[HSE06+D3(BJ)] monoclinic BiYCl6 [C2, #5]: calculated largest gap near EF = 5.137 eV, calculated energy gap between occupied and unoccupied states = 5.137 eV
[HSE] rhombohedral ordered Ga0.375Al0.625Sb [R3m, #160]: calculated largest gap near EF = 1.252 eV, calculated energy gap between occupied and unoccupied states = 1.252 eV
[HSE12] hexagonal Al3LuC3 [P6_3/mmc, #194]: calculated largest gap near EF = 0.950 eV, calculated energy gap between occupied and unoccupied states = 0.950 eV
[r²SCAN] tetragonal ordered ZnS0.25Se0.5Te0.25 [I-4, #82], point defect Zn_{S}^×, simulation box of 32 atoms (remark: doubtful: the moment doesn't fit the electron count, so bands are partly filled on this k-mesh): calculated largest gap near EF = 0.990 eV, calculated energy gap between occupied and unoccupied states = 0.000 eV
[AM05] triclinic La5NO2S4 [P-1, #2], point defect As_{N}, 1 out of 4: calculated largest gap near EF = 1.120 eV, calculated energy gap between occupied and unoccupied states = 1.120 eV
[HSE] cubic In3BN4 [P-43m, #215], point defect Be_{B}, 1 out of 8: calculated largest gap near EF = 0.762 eV
[HSE] cubic Hf3N4 [I-43d], Y substituting for Hf, 1 in 12 (remark: doubtful: the k-mesh, or the interpolation on it, may be too coarse): calculated largest gap near EF = 1.924 eV [observed: undoped Hf3N4 (cubic (c-Hf3N4), I-43d): band gap 1.8 eV]
[PBEsol+D3(BJ)] rhombohedral Ga6InP7 [R3, #146], point defect P_{Ga}^× (site 1 of 2), simulation box of 28 atoms: calculated largest gap near EF = 0.670 eV, calculated energy gap between occupied and unoccupied states = 0.328 eV
[r2SCAN50] AgZn2GaSe4 [Pm]: calculated largest gap near EF = 3.057 eV, calculated energy gap between occupied and unoccupied states = 3.057 eV
[HSE] tetragonal Zr3GeO8 [I-42m, #121], point defect Ru_{Ge}, 1 out of 4: calculated largest gap near EF = 3.205 eV, calculated energy gap between occupied and unoccupied states = 3.205 eV
[HSE] LiCoC4O4 [P-43m]: calculated largest gap near EF = 5.373 eV, calculated energy gap between occupied and unoccupied states = 5.373 eV
[DD-RSH-CAM] triclinic ordered PbS0.75Se0.25 [P-1, #2], point defect v_{S}^× (site 2 of 2), simulation box of 32 atoms (remark: doubtful: the k-mesh, or the interpolation on it, may be too coarse): calculated largest gap near EF = 0.553 eV, calculated energy gap between occupied and unoccupied states = 0.553 eV
[HISS+SOC] chalcopyrite InCuTe2, point defect Li_{Cu}, 1 out of 8: calculated largest gap near EF = 1.317 eV, calculated energy gap between occupied and unoccupied states = 1.317 eV [observed: undoped InCuTe2 (I-42d): band gap 1.06 eV]
[HSE] tetragonal ordered In0.2Ga0.8P0.4As0.6 [I-4m2, #119], point defect P_{Ga}^× (next to 4 As), simulation box of 50 atoms: calculated largest gap near EF = 0.849 eV, calculated energy gap between occupied and unoccupied states = 0.591 eV
[WC] fergusonite NbYO4, point defect La_{Y}, 1 out of 8: calculated largest gap near EF = 3.602 eV, calculated energy gap between occupied and unoccupied states = 3.602 eV [observed: undoped NbYO4 (C2/c): band gap 4.1 eV]
[r2SCAN+D3(BJ)] bixbyite La2O3, point defect Mo_{La} (site 1 of 2), 1 out of 16: calculated largest gap near EF = 2.206 eV, calculated energy gap between occupied and unoccupied states = 1.269 eV [observed: La2O3 (C-form, Ia-3): optical gap 5.6 eV (film, onset of strong absorption, UV absorption edge)]